| formula | space group | case | functional | remark | result | observed |
|---|---|---|---|---|---|---|
| Ga2NP | R3m | at 8 GPa | PBEsol+D3(BJ) | - | N(E) within ~0.2 eV of EF 0.069 states/eV per atom | - |
| Cs2AgBiCl6 double perovskite | Fm-3m | -1.5% biaxial strain in the (001) plane | DSH | - | theoretical band gap Eg 3.9 eV | unstrained Cs2AgBiCl6 (cubic double perovskite, Fm-3m): band gap 2.77 eV (powder, optical absorption) |
| C10H16N4O4 | P21/c | - | rVV10 | without LO-TO splitting | highest Γ-point phonon frequency 3108 cm-1 | - |
| CoMn2Ni6 | C2/m | - | DFT (PBEsol) | - | volume 11 A^3/atom | - |
| Fe2Ni9Ge | P4/mmm | - | MACE-MPA-0 (machine-learned potential) | - | GH 93.09 GPa; Young's modulus (Voigt–Reuss–Hill average) 242.2 GPa; elastic tensor component C11 288.2 GPa; elastic tensor component C12 158.3 GPa; elastic tensor component C13 162.3 GPa; elastic tensor component C33 281.0 GPa | - |
| Mo6Co7 | R-3m | at 3 GPa | DFT (PBEsol) | - | dilatation ΔV/V -1.004 % | - |
| chalcopyrite AgAlS2 | I-42d | - | AM05 | - | energy relative to the Ama2 phase -101.0 meV per atom | - |
| K2NaBi | P63/mmc | - | BEEF-vdW | - | volume 42 A^3/atom | - |
| ordered Ba1.5Sr0.5PdO3 | C2 | - | DFT (r2SCAN) | - | theoretical minimum direct energy gap 0.497 eV | - |
| NaLiCa2Br6 | R3 | - | PET-OMat-S (machine-learned potential) | without LO-TO splitting | highest Γ-point phonon frequency 222 cm-1 | - |
| MgGa2Te4 | I422 | - | hybrid DFT (HSE06) | - | theoretical band gap Eg 0.2 eV | - |
| ZrPt2S3Se3 | P3m1 | - | r²SCAN+D3(BJ) | - | GH 32.82 GPa; Young's modulus (Voigt–Reuss–Hill average) 79.47 GPa; elastic tensor component C11 170.5 GPa; elastic tensor component C12 43.70 GPa; elastic tensor component C13 20.39 GPa | - |